When monoclinic C4H10Cl2N10Zn (space group C2/c) (+2.4% biaxial strain in the (001) plane) is calculated with HSE06+D3, the atomic volume is 11.4 Å3/atom. Measurements on unstrained C4H10Cl2N10Zn (C2/c) find a volume of 11.06 Å³/atom (120 K, diffraction).

We ran vdW-DF-cx on orthorhombic Co3 Mn1 Se2 Te2 (space group Cmm2) and found that its density of states within about 0.2 eV of the Fermi energy is 0.759 states/eV per atom, its DOS spin polarization near EF is 11.65 % and its max. atomic spin moment ms is 1.815 μ_B.

We ran PBEsol on monoclinic Co2 Fe1 Rh1 (space group C2/m) and found that its formation energy is 0.07 eV atom⁻¹.

When orthorhombic Al6 Co2 Ni1 Rh2 Ru1 (space group Pmm2) is calculated with vdW-DF-C09 (remark: doubtful: it includes the strain energy of another functional's geometry), the formation energy is -0.78 eV atom⁻¹.